DFT results

We ran r2SCAN meta-GGA on D019 Mn3Ge (-2.25% uniaxial strain along [0001]) and found that its minimum optical phonon frequency ω_min at the Γ point (imaginary modes negative) is 109.8 cm-1.

When chalcostibite CuSbS2 (+1% uniaxial strain along [001]) is calculated with r2SCAN meta-GGA, the a is 6.076 Å, the lattice parameter b is 3.780 Å, the unit cell dimension c is 14.71 Å, the theoretical density is 4.905 g/cm3, the mean NN distance is 2.327 Å and the shortest Sb–neighbor distance in the first coordination shell is 2.435 Å. In the lab, CuSbS2 (Pnma) shows a = 6.016, b = 3.797, c = 14.499 Å (diffraction, on the paper's own axes). In the lab, unstrained CuSbS2 (orthorhombic, Pnma) shows a density of 4.98 g/cm³.

We ran optB88-vdW on VTa4NbC6 (P3m1, no. 156) and found that its density of states within about 0.4 eV of the Fermi energy is 0.376 states/eV per atom.

When CdBePH (P3m1, no. 156) is calculated with HSEsol, the volume per atom is 13 Å^3/atom.